{"formula": "LiAg2F4", "sg": "I4/mcm", "xc": "DFT-r2SCAN", "maximum local magnetic moment [μ_B]": 0.50, "saturation magnetic polarisation J_s [T]": 0.00, "energy of the lowest non-ferromagnetic order relative to the ferromagnetic state [meV per magnetic atom]": -5}
{"formula": "Ir2O3", "sg": "Pbcn", "xc": "DFT-r2SCAN", "density [g cm⁻³]": 13.65, "cohesive energy E_c [eV/atom]": 5.06}
{"formula": "O11Sc2Te4", "sg": "C2/c, No. 15", "xc": "DFT-r2SCAN", "modulus of elasticity in shear [GPa]": 40, "E [GPa]": 100}
{"formula": "Ba2CaMoO6", "sg": "I4/m, No. 87", "xc": "DFT-HSE06", "calculated band gap E_g [eV]": 3.54}
{"formula": "MnO4Pt", "sg": "I4_1md, No. 109", "xc": "r2SCAN+U", "density [g cm⁻³]": 8.63, "energy above the lowest-energy combination of other phases [meV atom⁻¹]": 20}
{"formula": "Ca3La8Ni6Ru2", "sg": "R-3m", "xc": "the learned potential PET-OMATPES, at its own relaxed structure and not DFT's", "MLIP-relaxed volume [Å3/atom]": 32.08, "formation energy from a machine learning potential at its own optimized geometries [eV/atom]": -0.171, "machine-learned force field energy above the hull of competing phases at MLFF-optimised geometries [meV atom⁻¹]": 76}
{"formula": "BrI3Mn4O2", "sg": "Amm2, No. 38", "xc": "a study of an altermagnet's splitting in HSE06 (with r2SCAN's k-mesh correction)", "remark": "from a coarse k-mesh", "HSE06-calculated average altermagnetic (AM) splitting of opposite-spin bands [eV]": 0.300}
{"formula": "O6RuTi2", "sg": "P4_2/mnm, No. 136", "xc": "r2SCAN+U", "maximum local magnetic moment [μ_B]": 1.11, "saturation magnetic polarisation J_s [T]": 0.00, "energy of the lowest non-ferromagnetic order relative to the ferromagnetic state [meV per magnetic atom]": -13}
{"formula": "Fe4LiS5", "sg": "P2/c, No. 13", "xc": "DFT-r2SCAN", "maximum local magnetic moment [μ_B]": 3.15, "saturation magnetic polarisation J_s [T]": 0.00, "energy of the lowest non-ferromagnetic order relative to the ferromagnetic state [meV per magnetic atom]": -357}
{"formula": "Br6Se2Zr3", "sg": "P-3m1, No. 164", "xc": "r2SCAN+rVV10", "formation energy [eV/atom]": -1.57}
{"formula": "Br2NV", "sg": "C2/m, No. 12", "xc": "r2SCAN+rVV10", "exfoliation energy [meV/Å²]": 14.3}
{"formula": "InLa3", "sg": "Pmmn, No. 59", "xc": "DFT-r2SCAN", "formation energy [eV/atom]": -0.37}
{"formula": "FeO7V2", "sg": "C2/c, No. 15", "xc": "r2SCAN+U", "V/N [Å3/atom]": 15.5}
{"formula": "AlRbSb2", "sg": "P-42_1m, No. 113", "xc": "r2SCAN+rVV10", "density [g cm⁻³]": 3.78, "energy above the lowest-energy combination of other phases [meV atom⁻¹]": 84, "cohesive energy E_c [eV/atom]": 2.88}
{"formula": "FeO4Pa", "sg": "I4_1md, No. 109", "xc": "r2SCAN+U", "bulk modulus [GPa]": 163}
{"formula": "AsKMn2S", "sg": "Cmcm, No. 63", "xc": "DFT-r2SCAN", "energy of the lowest non-ferromagnetic order relative to the ferromagnetic state [meV per magnetic atom]": -493}
{"formula": "MnSSe", "sg": "Pmn2_1, No. 31", "xc": "DFT-r2SCAN", "formation energy [eV/atom]": -0.63}
{"formula": "AgF6K2", "sg": "I4/mmm, No. 139", "xc": "DFT-r2SCAN", "V/N [Å3/atom]": 15.7}
{"formula": "BNI", "sg": "Aem2", "xc": "r2SCAN+rVV10", "formation energy [eV/atom]": -0.92}
{"formula": "Hf2NiPt", "sg": "Amm2, No. 38", "xc": "r2SCAN, from the elastic constants", "longitudinal sound velocity v_l (polycrystalline average) [km/s]": 4.13, "S-wave velocity V_S of the polycrystalline aggregate [km/s]": 1.91, "θ_D from the elastic constants C_ij [K]": 243}
{"formula": "Fe5CoB2", "sg": "C2/m", "xc": "DFT-r2SCAN", "magnetic moment [μB/atom]": 1.79}
{"formula": "H2Mg3O10S2", "sg": "C2/m, No. 12", "measured": "H2Mg3O10S2 (P43212): volume = 10.53 Å³/atom (293 K, diffraction)", "xc": "DFT-HSE06", "V/N [Å3/atom]": 10.7}
{"formula": "Li2PdS2", "sg": "C2/m, No. 12", "xc": "r2SCAN+rVV10", "V/N [Å3/atom]": 16.8}
{"formula": "Ru2ScV", "sg": "Fm-3m, No. 225", "xc": "DFT-r2SCAN", "modulus of elasticity in shear [GPa]": 94.6, "E [GPa]": 247}